DFT results

compound & symmetry & case & theory & remark & result & expt. \\
\hline
C1 Ge2 Si2 Sn3 & Cm & - & r²SCAN & doubtful: the gap is so narrow that the bands may be crossed or inverted & calculated electronic band gap 0.09 eV & - \\
C6 Hf2 Nb3 Ta1 & P-3m1 & neutral niobium vacancy (site 1 of 2), 36-atom cell & r²SCAN & - & N(E) within ~0.4 eV of EF 0.259 states/eV per atom & - \\
KCl3 & P-1 & - & evGW0@r2SCAN & - & calculated electronic band gap 5.76 eV & - \\
Au8ZnAl2 & P-1 & (100) surface, 9.0 Å film & GGA-PBEsol & doubtful: the cells may differ in a second way, such as a distortion that only some of them made, so their differences needn't come from the stated change & N(E) within ~0.2 eV of EF 0.338 states/eV per atom & - \\
tetragonal MnV2O4 & I41/amd & - & PBEsol+U & not the ground state & spin polarization near the Fermi level 99.99 %; largest on-site spin moment 4.569 μ_B & MnV2O4 (Fd-3m): ordered moment 4.2 μB (for Mn, roughly, at 5 K, by neutron diffraction, on a powder) \\
pyrite-type GeN2 & - & rhenium substitutional on germanium, 1 in 8 & LDA & doubtful: the moment doesn't fit the electron count, so bands are partly filled on this k-mesh & calculated max. energy gap near EF 1.062 eV; calculated HOMO-LUMO gap 0.000 eV & - \\
Cd2 Rb2 S1 Se2(110) & C2/m & 4.1 Å film & r2SCAN+D3(BJ)-ATM & - & electron affinity 1.95 eV & - \\
Ag4 Cu1 La5 & P4/mmm & - & HISS & - & calculated electronic band gap 0.00 eV & - \\
Cu2 Ni1 Pd3(110) & P4/mmm & 4.1 Å film & GGA-PBEsol & - & net magnetization 0.23 μ_B/atom & - \\
Fe1 Ge1 Rh2 & I4/mmm & - & r²SCAN & - & heat of formation -0.40 eV/atom & - \\
Co3 Ir3 Ti2 & R-3m & - & r2SCAN+SOC & - & N(E) within ~0.4 eV of EF 0.996 states/eV per atom & - \\
Co4 Ru1 Si5 & P4/mmm & - & GGA-PBEsol & - & lattice constant a 2.842 Å; lattice constant c 13.38 Å; D_calc 7.335 g/cm³; avg. NN distance rNN 2.405 Å; shortest interatomic distance 2.394 Å & - \\
Rh2 Ti2 Y1 & I4/mmm & - & GGA-PBEsol & - & N(E) within ~0.4 eV of EF 0.898 states/eV per atom & - \\
In4 Sc4 Se5 Te3 & Cm & - & GGA-PBEsol & doubtful: the cell and its end members may not have kept one structure & mixing energy relative to ScInTe2 and ScInSe2 in the R3m structure 2.976 meV per atom & - \\
Mg2 Pd1 Zn5 & I4/mmm & manganese substitutional on magnesium, 1 in 8 & GGA-PBEsol & - & energy of substitution 0.43 eV & - \\
Pd1 Sn3 Sr2 & Fmmm & - & PBEsol+SOC & - & N(E) within ~0.4 eV of EF 0.453 states/eV per atom & - \\